Calculated properties

Formula & Space group & Case & Method & Remark & Result & measured \\
\hline
Sn$_{3}$V$_{2}$S$_{2}$Se$_{8}$ & P3m1 & - & PBE+D3(BJ) & - & cell volume per atom 22.5 A^3/atom & - \\
10H-silicon carbide & P3m1 & - & HSE06@PBE & - & calculated energy gap 2.97 eV & SiC (phase not stated): band gap 2.3 eV (298 K, one of two polymorphs) \\
Tl$_{2}$ZnZrS$_{4}$ & C2/m & +1% equibiaxial strain in (001) & DFT-PBE & - & cell volume per atom 24.0 A^3/atom & - \\
NaCuS & P4/nmm & +2% equibiaxial strain in (001) & DFT-PBEsol & - & electron effective mass m* 0.10 mₑ & - \\
PbSi$_{7}$ & Pm & - & DFT-r2SCAN & - & cell volume per atom 22.1 A^3/atom & - \\
ordered CoNiGe$_{0.5}$Si$_{1.5}$ & Pm & - & PET-OMat-S (machine-learned potential) & - & cell volume per atom 12.3 A^3/atom & - \\
infinite-layer CaFeO$_{2}$ & P4/mmm & - & DFT-PBE & - & total magnetic moment per atom 0.77 μB per atom & - \\
ordered Mg$_{0.5}$Zn$_{0.5}$O & R$\bar{3}$m & - & DFT (LDA) & - & ΔE (vs. P4/mmm phase) 4.41 meV atom⁻¹ & - \\
W2Mo3 & Fmmm & - & EAM (force field) & without LO-TO splitting & highest Γ-point phonon frequency 273 1/cm & - \\
Ag$_{4}$BN$_{2}$Cl & P4/mmm & - & MACE-MPA-0 (machine-learned potential) & - & cell volume per atom 16.4 A^3/atom & - \\
cubic SrVO$_{3}$ & - & - & DFT-PBE & - & electronic density of states near the Fermi level (within about 0.2 eV) 0.316 states/eV per atom; spin polarization near E$_{F}$ 14.80 % & - \\
Li2MnSi2O6 & C2/c & - & DFT-r2SCAN & - & calculated E$_{CBM}$ − E$_{VBM}$ over the mesh k-points only (may exceed the true E$_{g}$, taken as 0 if below 0.1 eV) 3.14 eV & - \\
TiCrN$_{2}$ & P$\bar{6}$m2 & at 4 gigapascals & r²SCAN+rVV10 & - & total magnetic moment per atom 0.52 μB per atom & - \\
A15 Nb$_{3}$Au & - & +1.5% [110] uniaxial strain & PET-OMAD-S (machine-learned potential) & - & energy difference ΔE with respect to the unstrained lattice 1.479 meV atom⁻¹; uniaxial stress (tension positive) 1.820 GPa & - \\
LiCS$_{2}$ & P2$_{1}$/c & - & LAK & - & calculated energy gap 0.43 eV & - \\
Zr$_{4}$GeAs$_{7}$ & Pm & - & PET-MAD-S 1.6 (machine-learned potential) & - & cell volume per atom 19.3 A^3/atom & - \\
BiSbCl$_{6}$ & - & freestanding sheet & DFT-HSE06 & - & calculated direct band gap 3.764 eV & - \\
AgAu3O2 & R-3m & -0.75% biaxial strain in the (0001) plane & DFT-PBEsol & without LO-TO splitting & highest Γ-point phonon frequency 559 1/cm & - \\
B2 RuAl & Pm-3m & +2.4% biaxial strain in the (001) plane, other dimensions held & DFT-PBEsol & - & ⟨d$_{NN}$⟩ 2.619 Å; shortest bond length from Al to its first coordination sphere 2.619 Å; distance from Al to its farthest first-shell neighbor 2.619 Å & - \\
Fe$_{4}$Co$_{3}$ & R3 & - & DFT-PBEsol & - & total magnetic moment per atom 2.11 μB per atom & - \\
LN & Cmcm & - & DFT-PBE & - & formation energy per atom -2.51 eV per atom & LiNbO3 (R3c): formation enthalpy -2.774 eV/atom \\
rubidium hexachloroplumbate & Fm$\bar{3}$m & - & BLYP & - & Poisson's ratio (Voigt–Reuss–Hill average) 0.319; longitudinal sound velocity v$_{l}$ (polycrystalline) 2.002 km s⁻¹; polycrystalline shear wave velocity 1.033 km s⁻¹; θ$_{D}$^el 105.5 K & - \\
hafnium orthosilicate & P6$_{3}$mc & - & DFT-r2SCAN & - & calculated energy gap 5.36 eV & HfSiO4 (amorphous): band gap 6.0 eV \\
NbPCl & P$\bar{6}$m2 & at 3 gigapascals & PBE+D3(BJ) & - & electronic density of states near the Fermi level (within about 0.4 eV) 0.611 states/eV per atom & - \\
TiMoN$_{2}$ & P6$_{3}$/mmc & +2% equibiaxial strain in (0001) & PBE+rVV10L & - & calculated energy gap 0.00 eV & - \\
cubic cadmium telluride & - & - & HSE06@PBE & - & calculated direct band gap 1.368 eV & band gap 1.5 eV (sphalerite, at Γ) \\
ordered In$_{0.5}$GaAl$_{0.5}$O$_{3}$ & R3 & - & DFT-PBEsol & - & cell volume per atom 10.1 A^3/atom & - \\
germanium oxide & C222$_{1}$ & - & SevenNet-0+D3(BJ) (machine-learned potential) & - & cell volume per atom 16.0 A^3/atom & GeO2 (P42/mnm): volume 9.20 Å³/atom (diffraction) \\
rhombohedral BFO & R3c & +3% [0001] uniaxial strain & DFT-PBEsol & not the ground state & total magnetic moment per atom 0.66 μB per atom & BiFeO3 (perovskite): saturation moment per atom 0.01 μB (in a saturating field, 5 K, weak ferromagnetism of canted antiferromagnet, epitaxial film, SQUID magnetometry) \\
YScO3 & Pm-3m & - & DFT-PBE & - & volumetric mass density 4.688 g/cm³; ⟨d$_{NN}$⟩ 2.170 Å; a-axis lattice constant 4.009 Å; mean Sc-site bond distance (CN = 6) 2.004 Å & YScO3 (perovskite, Pnma): density 4.931 g/cm³ (from unit-cell volume) \\
GeSi3 & P-4m2 & - & DFT-PBEsol & without LO-TO splitting & highest Γ-point phonon frequency 486 1/cm & Si0.75Ge0.25 (diamond-type random alloy, Fd-3m): highest zone-centre phonon 502 cm⁻¹ (film, 300 K, Raman scattering) \\
ordered Sn$_{0.2}$Si$_{0.8}$C & R3m & +1.5% equibiaxial strain in (10$\bar{1}$0) & DFT-PBEsol & - & direction-averaged hole mass m$_{h}$ (harmonic mean) 0.584 mₑ; energy difference ΔE with respect to the unstrained lattice 7.453 meV atom⁻¹; mean in-plane normal stress in the tension-positive convention 6.902 GPa & - \\